Computed values

* In2Ga3AlSb6 (space group P3m1, No. 156): PBEsol density ρ 5.400 g/cm³, average nearest-neighbor distance 2.694 Å, lattice constant a 4.409 Å, cell length c 21.85 Å, Sb-site bond length averaged over the 4 nearest neighbours 2.712 Å
* VS2, atomically thin sheet, in-plane strain: +2%, biaxial: PBE lowest zone-center optical phonon frequency (negative if imaginary) 187.7 1/cm
* CrNbN2 (space group R-3m, No. 166), external pressure of 20 GPa: PBE net magnetic moment μ 0.42 μ_B/atom
* As4S4TeSe (space group Imm2), +1.5% uniaxial strain along [100]: LDA (remark: doubtful: it relaxed to a cell whose proportions differ from the given one's by over 8%) average volume per atom 23.8 A^3/atom
* In2GaAlO6 (space group P-6m2, No. 187), under uniaxial strain of -0.8% in the [0001] direction: PBE (remark: without LO-TO splitting) ω_max(Γ) 708 1/cm
* LiFe6In3Sb3 (space group P-6m2, No. 187): SevenNet-0 (machine-learned potential) E_form -0.03 eV per atom
* MoSiC2 (space group P6_3mc, No. 186): r2SCAN+rVV10+SOC density of states N(E) averaged over approximately EF ± 0.2 eV 0.309 states/eV per atom
* low quartz (SiO2): PBE+D3(BJ) theoretical bandgap 5.84 eV; vs expt.: band gap 9.0 eV (quartz, approximate)
* Si2GeO6 (space group C222, No. 21), external pressure of 10 GPa: r2SCAN me* 0.55 mₑ
* h-BN (space group P63/mmc), +0.75% uniaxial strain along [0001]: HSE06@PBE theoretical minimum direct energy gap 4.854 eV; vs expt.: BN (hexagonal (layered), P63/mmc): smallest direct gap 6.42 eV (film, 300 K, photocurrent excitation spectroscopy)
* CsCu3S2 (space group P-3m1, No. 164): r2SCAN E_form -0.64 eV per atom
* Li8S3O (space group Pm-3m), +2.25% biaxial strain in the (001) plane, other dimensions held: PBE average nearest-neighbor distance 2.303 Å, minimum distance from S to its nearest neighbors 2.449 Å, d_max from S to its first coordination shell 2.457 Å
* ordered PtGe0.25Si0.75 (space group Pm, No. 6), under uniaxial strain of +1% in the [010] direction: PBE average volume per atom 15.8 A^3/atom
* Sr2IrNiO6 (space group I4/m, No. 87), external pressure of 12 GPa: optB88-vdW net magnetic moment μ 0.46 μ_B/atom
* K2TaNbO6 (space group P4mm, No. 99), +0.8% equibiaxial strain in (001): HSE06@PBE theoretical bandgap 3.42 eV; vs expt.: unstrained KTa0.5Nb0.5O3 (alloy): band gap 3.6 eV
* LuNbO4 (space group P-4m2, No. 115), external pressure of 8 GPa: PW91 (remark: doubtful) me* 0.57 mₑ
* TaMoSe4 (space group P-3m1, No. 164), +0.75% equibiaxial strain in (0001): PBE (remark: doubtful) density of states N(E) averaged over approximately EF ± 0.4 eV 0.348 states/eV per atom
* ordered Zr0.5Ti0.5O2 (space group P2_1/m, No. 11), +1.5% equibiaxial strain in (100): PBE d_max from O to its first coordination shell 2.138 Å, ε⊥ (normal to the (100) plane) -0.721 %
* HfO2 (space group P4_2/nmc, No. 137): GW (G0W0@LDA) theoretical bandgap 6.46 eV; vs expt.: HfO2 (phase not stated): band gap 6.0 eV (gate oxide)
* SnBr2 (space group P4_2/mnm, No. 136): RPBE theoretical bandgap 1.59 eV; vs expt.: SnBr2 (Pnma): band gap 3.4 eV (powder, 300 K, diffuse reflectance)
* SnI2, atomically thin sheet, keeping the PbI2 lattice: PBEsol theoretical bandgap 1.88 eV
* Hf3GeO8 (space group P2/m, No. 10), external pressure of 3 GPa: WC average volume per atom 11.6 A^3/atom
* HfTi2SiO8 (space group Pm, No. 6), under uniaxial strain of +3% in the [010] direction: r2SCAN me* 1.36 mₑ
* CoAgCu (space group Imm2), at 9 GPa: PET-OMat-S (machine-learned potential) average volume per atom 12.8 A^3/atom
* RbKBrI (space group P4/mmm, No. 123): GW (G0W0@PBE) theoretical bandgap 6.23 eV
* HfMoCN (space group P3m1): PBEsol average volume per atom 11.0 A^3/atom
* ordered WS1.5Te0.5 (space group Imm2, No. 44): rev-vdW-DF2 directionally averaged hole effective mass (harmonic mean) 1.327 mₑ
* ordered In0.5Ga0.5S, atomically thin sheet, keeping the InGaSe2 lattice: PET-OMat-S (machine-learned potential) (remark: without LO-TO splitting) ω_max(Γ) 273 1/cm
* InGaSbAs (space group R3m, No. 160): r2SCAN D(EF) 0.065 states/eV per atom
* ScH2F (space group P4/mmm, No. 123): SCAN average volume per atom 15.0 A^3/atom
* zinc-blende PbSe: RPBE (remark: doubtful: the cell is unstable against strain in DFT) C11 31.50 GPa, C12 25.93 GPa, C44 -2.95 GPa
* Sc3In2Al3N8 (space group C2/m, No. 12), ordered C2/m structure with 33% unlike-atom pairs: HSEsol theoretical bandgap 2.33 eV